Within PET-MAD-S 1.6 (machine-learned potential), TaRu11 (R32) is found to have a cell volume per atom of 13.9 Å3/atom. orthorhombic calcium disilicide (Pnma) was studied in GGA-PBEsol, where its cell volume per atom equals 21.5 Å3/atom. Measurements on CaSi2 (P-3m1) find a volume of 22.25 Å³/atom (diffraction). trigonal Co₇GeSi (P3m1) (under 9 GPa) was studied in PET-OMat-S (machine-learned potential), where its cell volume per atom equals 10.7 Å3/atom. Within MACE-MPA-0+D3(BJ) (machine-learned potential), tetragonal MgSn₃O₄ (P4mm) is found to have a cell volume per atom of 17.7 Å3/atom. Pt3Ni5Ge3Si5 (Pm) (+1% biaxial strain in the (001) plane) was studied in SevenNet-l3i5 (machine-learned potential), where its cell volume per atom equals 14.0 Å3/atom. Within GGA-PBE, monoclinic WHf₂SiO₈ (P2) is found to have a cell volume per atom of 10.9 Å3/atom. diamond-cubic germanium (Fd3̄m) was studied in RPBE, where its cell volume per atom equals 24.5 Å3/atom. In experiments on it, the volume is 22.64 Å³/atom (298 K, diffraction). monoclinic manganese phosphorus triselenide (C2) was studied in rev-vdW-DF2, where its cell volume per atom equals 21.7 Å3/atom.